{"compound": "TiNi5", "space_group": "Cmmm", "system": "-1.5% biaxial strain in the (001) plane", "method": "DFT (r2SCAN)", "volume [A^3/atom]": 10.9}
{"compound": "CsHg2GaTe4", "space_group": "I222", "method": "DFT (r2SCAN)", "remark": "doubtful", "hole effective mass (harmonic mean over directions) [m₀]": 0.913}
{"compound": "HfPdMn", "space_group": "I4mm", "method": "DFT (PBEsol)", "E_form [eV/atom]": -0.28}
{"compound": "plumbous iodide", "system": "sheet, +1% biaxial strain in its plane", "method": "DFT (r2SCAN)", "mean nearest-neighbour distance [Å]": 3.264, "vertical distance between the top and bottom atoms [Å]": 3.675, "smallest first-neighbour distance of lead [Å]": 3.264, "maximum first-shell Pb–neighbour separation r_max [Å]": 3.264}
{"compound": "LaCu6As2", "space_group": "P4/mmm", "method": "optB88-vdW", "mean density of states in a window of roughly ±0.2 eV centred on EF [states/eV per atom]": 0.341}
{"compound": "V4Re5", "space_group": "I4/mmm", "method": "DFT (r2SCAN)", "E_form [eV/atom]": -0.34}
{"compound": "C10H8Cl2CuI2N2", "space_group": "P-1", "method": "r2SCAN+D3(BJ)", "lattice parameter a [Å]": 4.038, "b-axis length [Å]": 8.367, "lattice parameter c [Å]": 10.06, "crystal density [g cm⁻³]": 2.701, "mean nearest-neighbour distance [Å]": 1.341, "measured": "a = 4.01, b = 8.489, c = 10.14 Å (single crystal, 120 K, single-crystal X-ray diffraction, on the paper's own axes)"}
{"compound": "HfRh5", "space_group": "Cmmm", "system": "+1.5% biaxial strain in the (100) plane", "method": "PET-OMAD-S (machine-learned potential)", "volume [A^3/atom]": 14.6}
{"compound": "Zr3NbAl2C2", "space_group": "P3m1", "system": "-1% biaxial strain in the (0001) plane", "method": "PBEsol+DMFT", "maximum PM-phase persistent d-shell moment [μ_B]": 0.049, "instantaneous d-shell moment (maximum over sites) [μ_B]": 1.694, "quasiparticle mass renormalisation": 1.021}
{"compound": "delafossite copper indium oxide", "space_group": "R-3m", "method": "PBEsol+D3", "volume [A^3/atom]": 13.7, "measured": "volume = 13.60 Å³/atom (diffraction)"}
{"compound": "Ba2Cu2NiO2Se2", "space_group": "I4/mmm", "method": "SevenNet-l3i5 (machine-learned potential)", "remark": "without LO-TO splitting", "top zone-centre optical mode [cm-1]": 392}
{"compound": "C20H10N4S2", "space_group": "P-1", "system": "at 3 GPa", "method": "r2SCAN+rVV10", "calculated lowest direct band-gap energy E_dir [eV]": 0.834}